Calculated properties

We ran DFT (r2SCAN) on Se1 Zr1 (space group P6_3/mmc, no. 194) and found that its V/N is 20.0 A^3/atom.

When HfTi3O8 (space group Cmmm) (+0.75% biaxial strain in the (010) plane) is calculated with GFN1-xTB (tight binding), the V/N is 9.8 A^3/atom.

When PdNiAuZn (space group P42/mmc) is calculated with PET-OMat-S (machine-learned potential) (remark: doubtful: the cells may differ in a second way, such as a distortion that only some of them made, so their differences needn't come from the stated change), the V/N is 14.4 A^3/atom.

We ran PET-OMat-S (machine-learned potential) on α-NaFeO2-type lithium nickel dioxide (biaxial ε∥ = +1.5%, (0001) plane) and found that its V/N is 8.9 A^3/atom.

We ran DFT (PBE) on Nb1 O4 W1 (space group Cmmm, no. 65) and found that its V/N is 11.6 A^3/atom.

We ran DFT (PBEsol) on CoPdNi2Ge4 (space group Pm) (-1.2% biaxial strain in the (001) plane) and found that its V/N is 13.5 A^3/atom.

We ran MACE-MPA-0 (machine-learned potential) on Ga1 In1 N2 (space group P3m1, no. 156) (biaxial ε∥ = +2.4%, (0001) plane) and found that its V/N is 14.4 A^3/atom.

When InTe (space group I4/mcm) is calculated with DFT (PBE), the V/N is 33.8 A^3/atom. As measured, InTe (Fm-3m) has a volume of 29.22 Å³/atom (diffraction).

We ran MACE-MPA-0 (machine-learned potential) on Au1 Ga1 Mn2 (space group P4/mmm, no. 123) and found that its V/N is 15.2 A^3/atom.

When fluorite-type tin(IV) oxide (space group Fm-3m, no. 225) is calculated with DFT (PBE), the V/N is 11.4 A^3/atom. In experiments on SnO2 (P42/mnm), the volume is 11.91 Å³/atom (diffraction).

We ran PET-OMAD-S (machine-learned potential) on Hf1 Ni1 Si4 (space group Amm2, no. 38) (at p = 4 GPa) and found that its V/N is 13.6 A^3/atom.

When Al3 Co2 Cu1 W2 (space group Pmmm, no. 47) (biaxial ε∥ = -0.75%, (100) plane) is calculated with PET-OMat-S (machine-learned potential) (remark: doubtful: it relaxed to a cell whose proportions differ from the given one's by over 8%), the V/N is 13.5 A^3/atom.

When SnGe3Si2N8 (space group Imm2) (-1% biaxial strain in the (001) plane) is calculated with DFT (PBEsol), the V/N is 9.8 A^3/atom.

When As1 Nb2 P1 (space group Pc, no. 7) (biaxial ε∥ = +3%, (001) plane) is calculated with DFT (PBEsol), the V/N is 16.9 A^3/atom.

We ran DFT (PBE) on As1 Ga2 P1 (space group C2, no. 5) and found that its V/N is 22.2 A^3/atom.

We ran PET-MAD-S 1.6 (machine-learned potential) on orthorhombic molybdenum hemicarbide ([100] axis strained uniaxially by +3%) and found that its V/N is 12.5 A^3/atom.